ordered K₂S₀.₅Se₀.₅ [#166]
functional: GGA-PBEsol
volume per atom: 34.4 Å^3/atom

sodium indium gallium chloride (NaIn₂GaCl₄) [#10]
functional: GGA-PBEsol
effective mass of electrons: 0.29 m₀

barium zinc phosphide (Ba₃Zn₂P₄) [#12]
functional: r2SCAN+SOC
volume per atom: 25.9 Å^3/atom

platinum silicide [#129]
functional: AM05
remark: without LO-TO splitting
top zone-centre optical mode: 400 cm⁻¹

Cr-Rh compound CrRh₂ [#194]
functional: SevenNet-l3i5 (machine-learned potential)
C44: 69.72 GPa
Poisson's ratio (Hill): 0.352
longitudinal acoustic velocity (polycrystalline average): 5.314 km/s
vt (polycrystal): 2.537 km/s
Debye temperature from elastic constants: 356.7 K

K2ThPbSeS3 [Pm]
functional: GGA-PBEsol
effective mass of electrons: 0.81 m₀

skippenite (Bi2Se2Te) [R-3m], at 3 GPa
functional: r2SCAN+rVV10
volume per atom: 28.9 Å^3/atom
experiment: Bi2Se2Te (R-3m) at ambient pressure: volume = 29.43 Å³/atom (diffraction)

Sc-Ni-Cu compound ScNi₄Cu [#216], at 2 GPa
functional: HISS
computed electronic band gap: 0.00 eV

rhombohedral Bi2Te3 [R-3m]
functional: r2SCAN+D3(BJ)
remark: without LO-TO splitting
top zone-centre optical mode: 146 cm⁻¹
experiment: highest zone-centre phonon = 138.7 cm⁻¹ (rhombohedral tetradymite-type, single crystal, 15 K, polarized Raman)

Au₃S₃SeV [#160]
functional: vdW-DF3-opt1
formation energy: -0.27 eV per atom

barium cadmium hydride (Ba₂CdH₆) [#225]
functional: r2SCAN meta-GGA
volume per atom: 15.2 Å^3/atom

Cu3TaSe2Te2 [Cmm2]
functional: MS2
computed electronic band gap: 1.27 eV

Pt-Cu-Ag compound Pt₂Cu₃Ag₃ [#69]
functional: HSE12
remark: doubtful: the cell and its end members may not have kept one structure
mixing energy relative to PtCu₃ and PtAg₃ in the Pm3̄m structure: 60.06 meV per atom

tantalum carbide (TaC₂) [#191]
functional: GGA-PBEsol
electronic density of states near the Fermi level (within about 0.2 eV): 0.450 states/eV per atom
average electron speed at the Fermi level: 7.764 10⁵ m/s

lead tantalum oxide (PbTaO₃) [#221]
functional: PET-MAD-S 1.6 (machine-learned potential)
remark: without LO-TO splitting
top zone-centre optical mode: 529 cm⁻¹

AgBiSTe [#160]
functional: vdW-DF3-opt2
remark: doubtful: it includes the strain energy of another functional's geometry
formation energy: -0.22 eV per atom

ordered Cs₃TeSe₀.₅S₀.₅ [#143]
functional: GGA-PBEsol
hole effective mass (harmonic mean over directions): 1.177 m₀
polycrystalline shear modulus in the Voigt-Reuss-Hill approximation: 6.39 GPa
Young's modulus E in the Hill approximation: 16.58 GPa
C11: 21.48 GPa
C12: 10.50 GPa

Mg3Ca [Fm-3m]
functional: PET-OMAD-S (machine-learned potential)
polycrystalline shear modulus in the Voigt-Reuss-Hill approximation: 15.52 GPa
Young's modulus E in the Hill approximation: 39.75 GPa
C11: 37.67 GPa
C12: 26.41 GPa
C44: 29.72 GPa
Poisson's ratio (Hill): 0.280

MgMoN2 [P63/mmc]
functional: GGA-PBEsol
remark: without LO-TO splitting
top zone-centre optical mode: 781 cm⁻¹

strontium magnesium bismuth hydride (SrMgBiH) [#129]
functional: SevenNet-l3i5 (machine-learned potential)
C44: 8.03 GPa
Poisson's ratio (Hill): 0.330
longitudinal acoustic velocity (polycrystalline average): 2.774 km/s
vt (polycrystal): 1.397 km/s
Debye temperature from elastic constants: 159.3 K

Ba-Mg-Pd-In compound BaMgPd₂In₂ [#164]
functional: HSE06 hybrid DFT
remark: without LO-TO splitting
top zone-centre optical mode: 229 cm⁻¹

As2Se3 [R-3m], +3.6% biaxial strain in the (0001) plane
functional: r2SCAN+D3(BJ)
volume per atom: 23.7 Å^3/atom
experiment: unstrained As2Se3 (P21/c): volume = 25.62 Å³/atom (diffraction)

YCuOS [P4/nmm], at 5 GPa
functional: HSE06 hybrid DFT
a-axis lattice constant: 3.768 angstrom
lattice parameter c: 8.185 angstrom
mass density: 5.729 g/cm3
average distance from each atom to its closest neighbor: 2.288 angstrom
S-site bond length averaged over the 4 nearest neighbours: 2.380 angstrom

scandium(III) sulfide [#148], at 1 GPa
functional: r2SCAN meta-GGA
volume per atom: 21.4 Å^3/atom

scandium zirconium nitride (ScZr₃N) [#221]
functional: HSE06 hybrid DFT
formation energy: -0.74 eV per atom

BaSrCuO2Se [I4/mmm], +1% biaxial strain in the (001) plane
functional: PBEsol+DMFT
largest persistent d-electron local moment in the paramagnet: 0.013 Bohr magnetons
largest instantaneous d-shell magnetic moment: 0.314 Bohr magnetons
m*/m_band: 1.001

ordered In₀.₈Al₀.₂P₀.₂As₀.₈ [#44], +1% uniaxial strain along [100]
functional: SOGGA11
volume per atom: 27.1 Å^3/atom

yttrium cobalt phosphide (YCo₂P₂) [#139], -2.4% biaxial strain in the (100) plane, other dimensions held
functional: SevenNet-l3i5 (machine-learned potential)
strain energy: 19.50 meV per atom
average of the two in-plane principal stresses (tension taken as positive): -10.16 GPa

SrNiIn3 [Fmm2]
functional: r2SCAN+rVV10
volume per atom: 24.0 Å^3/atom

VWCr2 [Fm-3m]
functional: PET-OMAD-S (machine-learned potential)
longitudinal acoustic velocity (polycrystalline average): 5.717 km/s
vt (polycrystal): 2.840 km/s
Debye temperature from elastic constants: 406.5 K

MgGaTlSe2Te2 [C2], +3% shear strain between [001] and [010]
functional: TASK
computed minimum vertical band gap: 1.316 eV

lead mercury zinc sulfide (Pb₂Hg₂ZnS₅) [#119], on the lattice of Cd2Hg2ZnS5
functional: LDA+U
computed minimum vertical band gap: 0.955 eV